## IrAl3 (space group #221)
PBE results
DOS near EF (about ±0.4 eV): 0.284 states/eV per atom

## (100) K3AuGe4 surface (space group #59), 9.9 Å thin film
PBEsol results
surface energy per unit area: 0.4 J m-2

## rutile VO2 (space group P42/mnm), (100) surface, 6.8 Å film
PW91 results
DOS near EF (about ±0.2 eV): 0.375 states/eV per atom
near-EF spin polarization: 97.85 %
largest on-site spin moment: 1.456 μB

## (11-20) CuPt-ordered InGaSb2 surface, 6.7 Å thin film
r2SCAN results
surface energy per unit area: 0.5 J m-2

## MgAl2S2Se2 (space group R-3m), Cu substituting for Mg, under -2.4% of biaxial strain in the (0001) plane (on the ordered crystal's own axes), 1 in 4
PBE+D3(BJ) results
ΔE_sub: 3.4 eV

## hexagonal Na3P (space group P63/mmc), Si substituting for P, 1 in 6
r2SCAN results
theoretical largest gap near EF: 0.512 eV
theoretical occupied-unoccupied gap: 0.000 eV

## AuCu3Sn4 (space group C2/m), Cd substituting for Au, 1 in 4
PBE results
a: 12.81 Å
cell parameter along the b axis: 4.294 Å
c: 7.381 Å
⟨dNN⟩ (dopant site, 8-fold coordination): 2.878 Å
atomic volume change ΔΩ/Ω0: 1.205 %

## rock-salt NaF
PBEsol results
static k value: 5
observed: static permittivity 5.08 (298 K)

## (100) Ni2GaBi surface (space group #31), 8.1 Å thin film
PBE results
surface energy per unit area: 0.9 J m-2

## (110) Nb2Cr2CN surface (space group #99), 6.4 Å thin film
PBE results
remark: doubtful
DOS near EF (about ±0.2 eV): 0.632 states/eV per atom

## Cu3AgBr4 (space group P-43m)
GFN1-xTB (tight binding) results
conduction-band effective mass: 0.43 m_e

## zinc-blende GaP
MACE-MPA-0 (machine-learned potential) results
bulk modulus B: 80 GPa
observed: bulk modulus 88.7 GPa

## ZrS (space group #59), Hf_Zr, 25% Hf-doped, under +1% (100) epitaxial strain
GFN1-xTB (tight binding) results
remark: doubtful: it relaxed to a cell whose proportions differ from the given one's by over 8%
DOS near EF (about ±0.4 eV): 3.031 states/eV per atom

## Sb4SSe5, Va_Se^{0} (site 2 of 3) in a sheet, 20-atom supercell
PBE results
conduction band minimum below the vacuum level: 4.5 eV

## MgZnO2 (space group P3m1), (11-20) surface, 4.9 Å film
PBEsol+D3 results
ionisation energy: 5.4 eV

## B-Ta2O5
PBEsol results
a: 12.84 Å
cell parameter along the b axis: 4.872 Å
c: 5.528 Å
lattice parameter β (conventional cell): 103.7 deg
observed: a = 12.785, b = 4.854, c = 5.528 Å (X-ray powder diffraction, on the paper's own axes)

## (100) α-CdSO4 surface, 9.8 Å thin film
PBE+D3 results
conduction band minimum below the vacuum level: 4.6 eV

## Y2Sc3GaN6 (space group P3m1), Ba substituting for Y (site 2 of 2), 1 in 8
r2SCAN results
theoretical largest gap near EF: 0.581 eV
theoretical occupied-unoccupied gap: 0.000 eV

## Fe3Ni2 (space group C2/m), (100) surface, 11.3 Å film
AM05 results
remark: doubtful: it includes the strain energy of another functional's geometry
surface energy per unit area: 2.9 J m-2

## (100) W2MoGe2Si4 surface (space group #42), 9.2 Å thin film
r²SCAN+rVV10 results
work function φ: 4.4 eV

## Ge2SiN4 (space group P21/m), (010) surface, 4.6 Å film
HSE06@PBE results
conduction band minimum below the vacuum level: 5.3 eV

## Al3PAsSb (space group #156), As_P^{0}, 24-atom supercell, elemental reference states
PBEsol results
formation enthalpy: 0.1 eV

## HgZnSe2 (space group P3m1), (11-20) surface, 4.1 Å film
PBEsol results
ionisation energy: 5.8 eV

## Cs5AgSe3 (space group P31m), neutral Ag-on-Cs antisite (3-fold site), 27-atom cell, from the pure elements
LDA results
remark: doubtful: it includes the strain energy of another functional's geometry
formation enthalpy: 2.7 eV